Simulation summary

crystal; space group; system; theory; result; experiment
Ta3Rh; Pm-3n; -; DFT-r2SCAN; "mass per unit volume 15.81 g/cc; formation energy with respect to competing phases -53 meV per atom; cohesive energy per atom 7.69 eV/atom; density of states at the Fermi level 0.37 per eV per atom"; -
CaRh2O4; #62; -; DFT-HSE06; total magnetic moment per atom 0.00 μB/atom; -
Y5S7; #12; -; DFT-r2SCAN; total magnetic moment per atom 0.00 μB/atom; -
β-Ga2O3; -; Cr on the Ga site; the study of a defect (r²SCAN, against HSE06's band edges); defect formation energy (DFE) with E_F at the center of the band gap, under defect-favoring growth conditions -0.03 eV; -
ordered Zr0.25Ti0.75N; #221; -; DFT-r2SCAN; K_0 282 GPa; -
tetragonal SiS2; I-42d; -; DD-RSH-CAM; theoretical band-gap energy 5.24 eV; -
Sr3P2; #148; -; DFT-HSE06; total magnetic moment per atom 0.00 μB/atom; -
Th2C2Te; #12; -; DFT-HSE06; total magnetic moment per atom 0.00 μB/atom; -
FeCo5Ga2; #139; (001) facet; DFT-r2SCAN; work function Φ 4.50 eV; -
KLiTe; #129; -; DFT-r2SCAN; atomic volume 30.1 A^3/atom; volume 30.12 Å³/atom (diffraction)
FeAsS; P21/c; (001) surface, no spin; DFT-r2SCAN; work function Φ 5.01 eV; -
RhPt7; #225; -; DFT-r2SCAN; ΔH_f 0.00 eV/atom; -
cubic perovskite BaMoO3; -; face: (1 0 0), rich: Ba; DFT-PBEsol; "γ_(100) (most stable termination, Ba-rich limit) 0.49 J m-2; work function of the most stable (100) termination in the Ba-rich limit 1.00 eV"; -
Sc3Ge2; #127; -; DFT-r2SCAN; ΔH_f -0.84 eV/atom; -
EuNi4As2; #136; -; r²SCAN+rVV10; theoretical band-gap energy 0.00 eV; -
β-TaON; #14; -; DFT-r2SCAN; "mass per unit volume 10.95 g/cc; formation energy with respect to competing phases -55 meV per atom; cohesive energy per atom 7.34 eV/atom"; -
YHf4N5; #87; -; DFT-r2SCAN; K_0 257 GPa; -
MgC2; P42/mnm; -; r²SCAN+rVV10; atomic volume 12.6 A^3/atom; -
Mg4PdAl3Cr4S16; #10; -; DFT-HSE06; "maximum local magnetic moment 2.83 μB; saturation magnetic polarisation J_s 0.00 T; FM stabilisation energy against the most favourable competing order -13 meV per magnetic atom"; -
pyrochlore Y2Hf2O7; #227; (211) facet; DFT-r2SCAN; surface energy 1.83 J m-2; -
Ti5CuSb3; #193; -; DFT-r2SCAN; ΔH_f -0.55 eV/atom; -
CsBaBi; #62; (100) facet; r²SCAN+rVV10; surface energy 0.37 J m-2; -
Ni7SnGe12O32; #8; -; r²SCAN+U; ΔH_f -1.63 eV/atom; -
Zn2GaO2N; #36; -; DFT-r2SCAN; atomic volume 11.7 A^3/atom; -
AgCuZnGeTe4; #82; -; r²SCAN+rVV10; ΔH_f -0.20 eV/atom; -
Y4GeSe3; #139; -; DFT-r2SCAN; "mass per unit volume 5.66 g/cc; formation energy with respect to competing phases -3 meV per atom; cohesive energy per atom 5.37 eV/atom; density of states at the Fermi level 0.33 per eV per atom"; -
Sn23Ge8RuTe32; #8; -; r²SCAN+rVV10; "mass per unit volume 6.35 g/cc; formation energy with respect to competing phases 57 meV per atom; cohesive energy per atom 3.29 eV/atom; density of states at the Fermi level 0.01 per eV per atom"; -
HfRe2; #194; (0001) facet; DFT-r2SCAN; ΔE_ads of undissociated H2O at the r²SCAN level -1.27 eV; -
CaPt2Al3; #12; -; DFT-r2SCAN; "mass per unit volume 7.78 g/cc; formation energy with respect to competing phases 37 meV per atom; cohesive energy per atom 5.04 eV/atom; density of states at the Fermi level 0.33 per eV per atom"; -
NiAuIn2; #164; -; DFT-r2SCAN; ΔH_f -0.22 eV/atom; -
LuWO4; P2/c; -; r²SCAN+U; total magnetic moment per atom 0.00 μB/atom; -
cherepanovite (RhAs); -; -; DFT-PBEsol; atomic volume 15.3 A^3/atom; volume 15.09 Å³/atom (diffraction)